- titanite-type CaSi2O5 in C2/c: vdW-DF2 polycrystalline shear modulus G 68.4 GPa, isotropic Young's modulus 179 GPa, polycrystalline Poisson's ratio ν 0.308, C11 234 GPa, C12 80.6 GPa, C13 80.5 GPa
- zincblende cuprous chloride in F-43m: HSE06 polycrystalline shear modulus G 11.3 GPa, isotropic Young's modulus 31.3 GPa, polycrystalline Poisson's ratio ν 0.387, C11 54.3 GPa, C12 42.0 GPa, C13 42.0 GPa; vs experiment: shear modulus = 8.9 GPa, Young's modulus = 24.8 GPa, Poisson's ratio = 0.396 (zincblende, Hill average from single-crystal stiffnesses, ultrasonic pulse), C11 = 45.4 GPa (sphalerite), C12 = 36.3 GPa (single crystal, 300 K)
- spessartine garnet Mn3Al2Si3O12: HSE06 polycrystalline shear modulus G 93.1 GPa, isotropic Young's modulus 237 GPa, polycrystalline Poisson's ratio ν 0.275, C11 303 GPa, C12 112 GPa, C13 112 GPa; vs experiment: shear modulus = 96.3 GPa (Brillouin scattering), Poisson's ratio = 0.274 (garnet, 298 K, Hill average from single-crystal constants, resonance), C11 = 310 GPa (295 K, Brillouin scattering), C12 = 113.5 GPa (spessartite, garnet, single crystal, 298 K, 95 mol% spessartite)
- zircon-type cerium orthovanadate: PBE+D3 polycrystalline shear modulus G 40.9 GPa, isotropic Young's modulus 109 GPa, polycrystalline Poisson's ratio ν 0.336, C11 202 GPa, C12 29.3 GPa, C13 72.3 GPa
- cubic perovskite potassium trifluorozincate: AM05 polycrystalline shear modulus G 35.2 GPa, isotropic Young's modulus 91.3 GPa, polycrystalline Poisson's ratio ν 0.297, C11 126 GPa, C12 49.2 GPa, C13 49.2 GPa; vs experiment: shear modulus = 39.2 GPa (perovskite, 295 K, Hill average of measured single-crystal constants, ultrasonic pulse), Poisson's ratio = 0.289 (cubic perovskite, 295 K, Hill average of measured single-crystal elastic constants, ultrasonic pulse), C11 = 134.5 GPa, C12 = 52.7 GPa
- rocksalt ytterbium monophosphide: r²SCAN+D4 polycrystalline shear modulus G 39.8 GPa, isotropic Young's modulus 102 GPa, polycrystalline Poisson's ratio ν 0.282, C11 187 GPa, C12 23.6 GPa, C13 23.6 GPa; vs experiment: C11 = 270.3 GPa (NaCl structure, single crystal, Brillouin scattering), C12 = 150.4 GPa (NaCl structure, single crystal, Brillouin scattering)
- rocksalt europium(II) sulfide: BEEF-vdW polycrystalline shear modulus G 36.1 GPa, isotropic Young's modulus 85.9 GPa, polycrystalline Poisson's ratio ν 0.190, C11 119 GPa, C12 9.9 GPa, C13 9.9 GPa; vs experiment: C11 = 130 GPa (ultrasonic velocity), C12 = 11 GPa (cubic, 77 K)
- A15 V3Ge: RPBE polycrystalline shear modulus G 48.7 GPa, isotropic Young's modulus 134 GPa, polycrystalline Poisson's ratio ν 0.372, C11 240 GPa, C12 141 GPa, C13 141 GPa; vs experiment: C11 = 291.4 GPa (A15, single crystal, 298 K), C12 = 113.3 GPa (A15, single crystal, 77 K)